{"compound": "SSeW", "system": "2D form", "method": "r2SCAN meta-GGA", "mean distance to the nearest neighbour [Å]": 2.454, "height between the outermost atoms [Å]": 3.220, "lattice constant a [Å]": 3.246, "mean distance from the W site to its 6 nearest neighbours [Å]": 2.472}
{"compound": "CPb4Si3", "space_group": "P3m1", "method": "SevenNet-l3i5 (machine-learned potential)", "formation energy [eV/atom]": 0.78}
{"compound": "gold bromide (AuBr)", "space_group": "I4_1/amd", "system": "at 4 GPa", "method": "DFT (PBE)", "mean electron effective mass [m_e]": 0.14}
{"compound": "ordered Mg0.25Cd0.75Se", "space_group": "Amm2", "system": "-3% uniaxial strain along [100]", "method": "DFT (PBE)", "longest distance from Cd to its first shell of neighbours [Å]": 2.687, "mean transverse strain [%]": 1.005}
{"compound": "CMg3Te", "space_group": "Pm-3m", "system": "-2.4% biaxial strain in the (001) plane", "method": "DFT (PBEsol)", "energy relative to the unstrained cell [meV/atom]": 10.13, "mean in-plane stress, positive in tension [GPa]": -3.950}
{"compound": "ordered ZnS0.5Se0.5", "space_group": "P3m1", "system": "P3m1 order with 38% unlike pairs", "method": "PBE0@PBE", "calculated band gap [eV]": 3.08}
{"compound": "intermetallic Mn3Ir", "space_group": "P6_3/mmc", "system": "+1.6% biaxial strain in the (11-20) plane, other dimensions held", "method": "DFT (PBEsol)", "density of states within about 0.2 eV of the Fermi level [states/eV per atom]": 1.115, "energy relative to the unstrained cell [meV/atom]": 13.33, "mean in-plane stress, positive in tension [GPa]": 11.54}
{"compound": "ordered Sn0.5Ge0.5O2", "space_group": "P-42_1m", "system": "+1.5% shear strain between [001] and [110]", "method": "HSE06@PBE", "calculated smallest direct gap [eV]": 2.786}
{"compound": "indium nitride (InN)", "system": "-0.75% biaxial strain in the (10-10) plane", "method": "GFN1-xTB (tight binding)", "energy relative to the unstrained cell [meV/atom]": 0.778, "mean in-plane stress, positive in tension [GPa]": -0.975}
{"compound": "chromium sulfide (CrS2)", "space_group": "Fd-3m", "system": "-1.5% biaxial strain in the (001) plane", "method": "PET-OMat-S (machine-learned potential)", "volume [Å³/atom]": 17.7}
{"compound": "intermetallic W3Ag", "space_group": "Cmmm", "method": "DFT (PBEsol)", "volume [Å³/atom]": 15.9}
{"compound": "gallium aluminum phosphide (GaAl2P3)", "space_group": "C222", "system": "-1% biaxial strain in the (010) plane", "method": "DFT (PBEsol)", "hole mass (harmonic mean over directions) [m_e]": 0.303, "energy relative to the unstrained cell [meV/atom]": 1.779, "mean in-plane stress, positive in tension [GPa]": -1.353}
{"compound": "CdTiCl6", "system": "sheet, +2.4% biaxial strain in its plane", "method": "HSE06 hybrid DFT", "calculated smallest direct gap [eV]": 3.396}
{"compound": "Li2MgPb", "space_group": "P63/mmc", "system": "-2.4% biaxial strain in the (10-10) plane", "method": "r2SCAN meta-GGA", "energy relative to the unstrained cell [meV/atom]": 5.428, "mean in-plane stress, positive in tension [GPa]": -1.669}
{"compound": "rock-salt BaO", "space_group": "Fm-3m", "method": "rSCAN", "bulk modulus [GPa]": 76, "measured": "bulk modulus 66.2 GPa (halite, 298 K, isothermal, K' fixed at 5.7)"}
{"compound": "hafnium zirconium tin selenide (HfZrSnSe6)", "space_group": "P3m1", "method": "revPBE", "remark": "doubtful: it includes the strain energy of another functional's geometry", "formation energy [eV/atom]": -0.95}
{"compound": "hafnium molybdenum oxide (HfMoO5)", "space_group": "Pmn2_1", "method": "DFT (PBE)", "calculated band gap [eV]": 0.64}
{"compound": "tantalum vanadium oxide (TaVO5)", "space_group": "I4mm", "method": "PET-MAD-S 1.6 (machine-learned potential)", "volume [Å³/atom]": 16.9, "measured": "TaVO5 (Pnma): volume 16.19 Å³/atom (diffraction)"}
{"compound": "SSeSn", "space_group": "P-3m1", "method": "PBE+D3(BJ)", "bulk modulus [GPa]": 35}
{"compound": "ordered AlSe0.5S0.5", "space_group": "Pmn2_1", "method": "DFT (PBEsol)", "lowest optical phonon at the zone centre (negative if imaginary) [cm⁻¹]": 62.76, "mean electronic relative permittivity": 6.590, "long-wavelength refractive index (mean over directions)": 2.567}
{"compound": "ordered Ge0.1Si0.9", "space_group": "R3m", "system": "+3% biaxial strain in the (0001) plane", "method": "DFT (PBEsol)", "calculated band gap [eV]": 0.23}
{"compound": "chloromagnesite (Cl2Mg)", "method": "PET-OMat-S+D3(BJ) (machine-learned potential)", "volume [Å³/atom]": 22.0, "measured": "volume 21.88 Å³/atom (diffraction)"}
{"compound": "L10 AuCu", "space_group": "P4/mmm", "method": "DFT (PBE)", "volume [Å³/atom]": 15.0, "measured": "volume 14.39 Å³/atom (diffraction)"}
{"compound": "ordered Na0.5Li2.5Bi", "space_group": "P3m1", "method": "DFT (PBEsol)", "lowest optical phonon at the zone centre (negative if imaginary) [cm⁻¹]": 37.39}